Simulation summary

SbAsP2Se6 [P1] by r2SCAN+rVV10 => volume 26.9 Å³ per atom
monoclinic Li₆AlP₃ (lithium aluminum phosphide) [#8] by LAK => volume 15.0 Å³ per atom
tetragonal intermetallic Ca₃Mg [#123] by r²SCAN => volume 37.4 Å³ per atom
Sr2HgF6 [P-62m] by r2SCAN+rVV10 => volume 13.7 Å³ per atom
monoclinic Ti₆O (titanium oxide) [#12] by PBE => volume 15.4 Å³ per atom [measured: Ti6O (P-31m): volume 15.43 Å³/atom (diffraction)]
Ho6OsAu2 [P-62m] by r²SCAN => volume 24.9 Å³ per atom
orthorhombic MnPdO₃ (manganese palladium oxide) [#70] by r2SCAN+U => volume 11.7 Å³ per atom
hexagonal BaBe₃O₄ (barium beryllium oxide) [#190] by r²SCAN => volume 10.8 Å³ per atom
triclinic Pd₆As₂Se₁₁ [#1] by r²SCAN => volume 25.8 Å³ per atom
rhombohedral ZnSn₂F₆ (zinc tin fluoride) [#146] by HSE06+D3 => volume 16.8 Å³ per atom
MoCrB4 [P6/mmm] by r²SCAN => volume 8.3 Å³ per atom
hexagonal Lu₅Ge₃C [#193] by r²SCAN => volume 20.5 Å³ per atom
cubic intermetallic Li₇Al [#200] by PBE => volume 18.3 Å³ per atom
LiZr2N3 [R-3m] by r²SCAN => volume 11.5 Å³ per atom
triclinic K₂Li₂SiO₄ [#2] by r²SCAN => volume 13.1 Å³ per atom
tetragonal Fe₈N₇ (iron nitride) [#111] by r²SCAN => volume 11.1 Å³ per atom
trigonal intermetallic CoNiAl [#164] by r²SCAN => volume 11.6 Å³ per atom
cubic Fe₃InN (iron indium nitride) [#221] by r²SCAN => volume 12.1 Å³ per atom
LiCo2AsO6 [C2/m] by r²SCAN => volume 10.0 Å³ per atom
FeS2O6F2 [C2] by r2SCAN+U => volume 13.0 Å³ per atom
tetragonal V₃Ge₂Si₄ [#139] by r²SCAN => volume 13.2 Å³ per atom
monoclinic Ba₃MgTiSiO₈ [#8] by r2SCANh => volume 14.8 Å³ per atom
rhombohedral MgNi₄O₈ (magnesium nickel oxide) [#166] by r2SCAN+U => volume 10.4 Å³ per atom
orthorhombic HgCoMn₂Se₄ (mercury cobalt manganese selenide) [#31] by r²SCAN => volume 25.0 Å³ per atom
tetragonal ordered LiGe₀.₅Si₀.₅ [#82] by r²SCAN => volume 16.3 Å³ per atom
Rb2LiTlF6 [Fm-3m] by r²SCAN => volume 15.3 Å³ per atom
orthorhombic CaNb₂O₄ (calcium niobium oxide) [#26] by r²SCAN => volume 12.6 Å³ per atom [measured: CaNb2O4 (Pbcm): volume 12.55 Å³/atom (diffraction)]
L10 CoPd by r²SCAN => volume 13.1 Å³ per atom
tetragonal AlVO₄ (aluminum vanadium oxide) [#82] by r²SCAN => volume 20.4 Å³ per atom
trigonal intermetallic Au₂BeGa₂ [#164] by r²SCAN => volume 16.4 Å³ per atom
orthorhombic LiLu₃O₅ (lithium lutetium oxide) [#63] by HSE06 => volume 12.3 Å³ per atom
monoclinic Cs₂SnGeF₆ [#6] by rev-vdW-DF2 => volume 23.4 Å³ per atom